Simulation summary

According to LDA, Ga2AlP3(11-20) surface (P3m1) (slab thickness = 7.7 Å) has a surface energy of 1.0 J/m².

According to Buckingham (force field), the (001) surface of TiO2-II (Pbcn) (9.9 Å film) has a surface energy of 1.9 J/m². As measured, TiO2 (rutile, P42/mnm) has a mean surface energy of 2.2 J/m² (calorimetry).

At the MACE-MPA-0+D3(BJ) (machine-learned potential) level, a sheet of alpha-HgI2 (P42/nmc) (1 layer) shows a cleavage energy of 0.2 J/m².

According to PBE, wurtzite AlP (P63mc) has a lattice constant a of 3.888 Å, a lattice constant c of 6.380 Å, a density of 2.305 g/cm³, a mean distance to the nearest neighbour of 2.382 Å and a shortest distance between two atoms of 2.382 Å. Experiment gives AlP (zincblende, F-43m) a density of 2.401 g/cm³.

According to PET-OMAD-S+D3(BJ) (machine-learned potential), NbP (I41md) has a volume of 15 Å³ per atom.

At the PBE level, CoNiGeSi(001) surface (P21/m) (slab thickness = 17.5 Å) (remark: doubtful: it includes the strain energy of another functional's geometry) shows a surface energy of 1.6 J/m².

At the PBEsol level, LiAlO2(001) surface (P41212) (slab thickness = 9.4 Å) shows an ionization energy of 6.4 eV.

According to PET-OMat-S (machine-learned potential), a S-for-Te substitution (S_Te) (next to 3 Bi) in a sheet of GeBi2Te4 (site fraction 1/16) has a substitution energy of -0.1 eV.

At the PBEsol level, a two-dimensional crystal of α-GeSe (3-layer stack) shows a calculated smallest direct gap of 0.884 eV. Measurements on GeSe (Pnma) find a smallest direct gap of 1.52 eV (nanostructure, 4 layers, diffuse reflectance).

At the PBE+D3(BJ) level, Al2TeSe (P-6m2) shows a lattice constant a of 3.900 Å, a lattice constant c of 16.66 Å, a density of 3.943 g/cm³, a mean distance to the nearest neighbour of 2.547 Å and a mean distance from Te to its 3 nearest neighbours of 2.634 Å.

According to PBE, a Ga-for-Pb substitution (Ga_Pb) in PbGe3 (P63mc) (site fraction 1/8) (remark: doubtful) has a density of states within about 0.4 eV of the Fermi level of 0.139 states/eV per atom.

At the optB86b-vdW level, the neutral P vacancy (V_P) in NaCl-type SnP (32-atom simulation cell, P-rich chemical potentials) (remark: doubtful: it includes the strain energy of another functional's geometry) shows a formation energy of 1.0 eV.

At the PBE level, zinc-blende GaSb (F-43m) shows a volume of 30 Å³ per atom.

According to PBEsol, the neutral O vacancy (V_O) in SbFeO3 (R3c) (calculated in a cell of 30 atoms) has a largest spin moment on one atom of 3.644 μB.

At the HSE06 level, a (110) film of AlSb (about 13 Å thick) shows an ionization energy of 5.3 eV.

At the TPSS level, Al4Ga2PAs2Sb3 (Pm) (remark: doubtful: it includes the strain energy of another functional's geometry) shows an energy of mixing from Ga6PAs2Sb3 and Al6PAs2Sb3 in the Pm structure of 8.602 meV/atom.

According to optB88-vdW, a Mg-for-Cu substitution (Mg_Cu) in CaCuP (P63/mmc) (site fraction 1/8) (remark: doubtful) has a density of states within about 0.4 eV of the Fermi level of 0.224 states/eV per atom.

At the PBEsol level, the neutral N vacancy (V_N) (site 3 of 4) in GeSi2N4 (P21/m) (supercell size: 28 atoms, reference: pure elements) shows a formation energy of 4.6 eV.

At the PW91 level, Pt4Tl2P3I3 (P3m1) (remark: doubtful: it includes the strain energy of another functional's geometry) shows a formation energy of -0.2 eV per atom.

At the PET-OMAD-S (machine-learned potential) level, ZrSiC2 (P3m1) shows a volume of 13 Å³ per atom.

At the PBE level, a slab model of the (10-10) surface of InSc2N3 (t_film ≈ 11 Å, surface ∥ parent {211}_cubic, outermost N → Sb) shows a work function of 3.8 eV.

According to PBE, Pb2Be2MgS5(100) surface (C2/m) (slab thickness = 12.9 Å) has a calculated band gap of 0.9 eV.

According to vdW-DF-cx, a two-dimensional crystal of CuSnO2 (P4mm) (1 monolayer) has a calculated band gap of 0.0 eV.

At the MACE-MPA-0+D3(BJ) (machine-learned potential) level, Ge2N2O (Cmc21) shows a formation energy of -0.7 eV per atom.

At the PBEsol level, ZnSiPAs (Cc) shows a hole mass (harmonic mean over directions) of 0.210 m_e.

According to PBEsol, In2NP (R3m) has a lattice constant a of 3.820 Å, a lattice constant c of 19.16 Å, a density of 5.650 g/cm³, a mean distance to the nearest neighbour of 2.268 Å and a shortest distance between two atoms of 2.165 Å.

According to PBEsol, the neutral Ni vacancy (V_Ni) (next to 3 Au, 2 Bi, 3 In and 3 Ni) in Ni2AuInBi (P3m1) (calculated in a cell of 30 atoms) has a density of states within about 0.4 eV of the Fermi level of 0.457 states/eV per atom.

At the HSE06 level, a two-dimensional crystal of HfTiGe2Te8 (Cm) (2-layer stack) shows a calculated band gap of 0.9 eV.

At the PBE level, a neutral Al-on-As antisite (site 1 of 6) in In5AlAs6 (P1) (24-atom cell, from the pure elements) (remark: doubtful) shows a formation energy of 1.9 eV.

According to PBE+D3(BJ), MgZnO2(11-20) surface (R-3m) (slab thickness = 9.1 Å) has an electron affinity of 3.8 eV.

According to PET-OMat-S+D3(BJ) (machine-learned potential), Sn3S2Se4 (C2/m) has a lowest optical phonon at the zone centre (negative if imaginary) of 55.67 cm⁻¹.

At the PBE level, cubic CrN(110) surface (slab thickness = 7.2 Å) (remark: not the ground state; doubtful: it includes the strain energy of another functional's geometry) shows a surface energy of 1.3 J/m².